Calculated properties

With PBE0, we obtain for TiC (P6₃mc) a theoretical direct gap Eg,dir of 1.649 eV.

Calculations on SiO₂ (Imma) with HSE06@PBE yield a theoretical direct gap Eg,dir of 7.177 eV. In experiments on SiO2 (P42/mnm), the optical gap is 8.75 eV (single crystal, 290 K, optical absorption threshold).

With B3LYP, we obtain for Cu₂GaAlO₄ (P3̄m1) (+2% uniaxial strain along [0001]) a theoretical direct gap Eg,dir of 4.390 eV.

Calculations on tetragonal SrHfO₃ (+4.5% biaxial strain in the (001) plane) with HSE06@PBE yield a theoretical direct gap Eg,dir of 5.610 eV. In the lab, SrHfO3 (Pnma) shows a band gap of 6.1 eV (film, spectroscopic ellipsometry).

With PBE, we obtain for 2H-GaAs (remark: doubtful: the gap is so narrow that the bands may be crossed or inverted) a theoretical direct gap Eg,dir of 0.145 eV. Experiment gives GaAs (cubic, F-43m) a band gap of 1.42 eV (direct).

With r²SCAN, we obtain for a sheet of InGaTe2 a theoretical direct gap Eg,dir of 1.609 eV.

Calculations on AlBN₂ (R3m) (+2% biaxial strain in the (0001) plane, other dimensions held) with r²SCAN yield a theoretical direct gap Eg,dir of 4.620 eV.

Calculations on AsP (Cmc2₁) with LDA (remark: doubtful: the gap is so narrow that the bands may be crossed or inverted) yield a theoretical direct gap Eg,dir of 0.283 eV. Experiment gives AsP (alloy, Cmce) a band gap of 0.23 eV (FTIR absorption).

Calculations on Ta₂O₅ (Pbam) with HSE06@PBE yield a theoretical direct gap Eg,dir of 4.864 eV. Experimentally, Ta2O5 (Amm2) has a band gap of 4.0 eV (powder, diffuse reflectance).

Calculations on lithium niobite (LiNbO₂) with r²SCAN yield a theoretical direct gap Eg,dir of 1.815 eV.

Calculations on Na₂ZnSiO₄ (C222₁) with HSE06@PBE yield a theoretical direct gap Eg,dir of 5.146 eV.

With PBE0@PBE, we obtain for Sb₂O₃ (P3̄m1) (at 3 GPa) a theoretical direct gap Eg,dir of 2.152 eV. When Sb2O3 (orthorhombic, Pccn) at ambient pressure is measured, the optical gap is 3.3 eV.

Calculations on WSSe (R3m) with rev-vdW-DF2 yield a theoretical direct gap Eg,dir of 1.746 eV. As measured, WSSe (alloy, P63/mmc) has an optical gap of 1.77 eV (1 layer, micro-photoluminescence peak).

With PBE+D3(BJ), we obtain for InSbSe₂Te (R3m) a theoretical direct gap Eg,dir of 0.953 eV.

Calculations on rock-salt CaS (Fm-3m) (-0.75% biaxial strain in the (001) plane) with WC yield a theoretical direct gap Eg,dir of 3.038 eV. Measurements on unstrained CaS (Fm-3m) find a smallest direct gap of 5.34 eV.

With PBEsol, we obtain for a sheet of GaS a theoretical direct gap Eg,dir of 2.841 eV.